{"formula": "Sc5AlN6", "sg": "P31m", "xc": "LDA", "remark": "doubtful: it includes the strain energy of another functional's geometry", "heat of formation [eV per atom]": -2.02}
{"formula": "indium orthoniobate", "sg": "Cmmm", "xc": "PBEsol", "electron effective mass [m0]": 0.64}
{"formula": "thortveitite-type magnesium diarsenate", "case": "+3% biaxial strain in the (010) plane, other dimensions held", "xc": "PBE0@PBE", "calculated bandgap energy [eV]": 5.51}
{"formula": "HfGeSi2O8", "sg": "I-4m2", "case": "+0.8% biaxial strain in the (001) plane", "xc": "MACE-MPA-0+D3(BJ) (machine-learned potential)", "ΔE vs. the undeformed cell [meV/atom]": 1.588, "average in-plane stress (tensile positive) [GPa]": 3.073}
{"formula": "heazlewoodite (nickel subsulphide)", "case": "-3% biaxial strain in the (0001) plane", "xc": "MACE-MPA-0 (machine-learned potential)", "volume per atom [A^3/atom]": 13.0, "experimental value": "unstrained Ni3S2 (R32): volume = 13.60 Å³/atom (diffraction)"}
{"formula": "PbZnSeTe", "sg": "R3m", "xc": "PBEsol", "lowest optical-branch frequency at the BZ center (negative for an imaginary mode) [cm-1]": 34.68}
{"formula": "Mn2CoPtNi12", "sg": "I4/mmm", "xc": "PET-OMat-S (machine-learned potential)", "VRH shear modulus G [GPa]": 88.04, "Hill Young's modulus EH [GPa]": 228.1, "elastic stiffness constant C11 [GPa]": 333.6, "elastic stiffness constant C12 [GPa]": 78.87, "elastic stiffness constant C13 [GPa]": 149.6, "elastic stiffness constant C33 [GPa]": 249.8}
{"formula": "Li3La", "sg": "Pm-3m", "xc": "r²SCAN", "remark": "doubtful", "volume per atom [A^3/atom]": 27.7}